{"compound": "MoVTi2C4", "space_group": "I4/mmm", "method": "r2SCAN", "volume [Å³/atom]": 9.8}
{"compound": "FePdC2N2", "space_group": "R-3m", "method": "r2SCAN", "volume [Å³/atom]": 11.6}
{"compound": "AlCuPt", "space_group": "P-3m1", "method": "r2SCAN", "volume [Å³/atom]": 13.6}
{"compound": "ilmenite AgSbO3", "method": "r²SCANh", "volume [Å³/atom]": 13.7, "expt.": "AgSbO3 (Fd-3m): volume 13.44 Å³/atom (298 K, diffraction)"}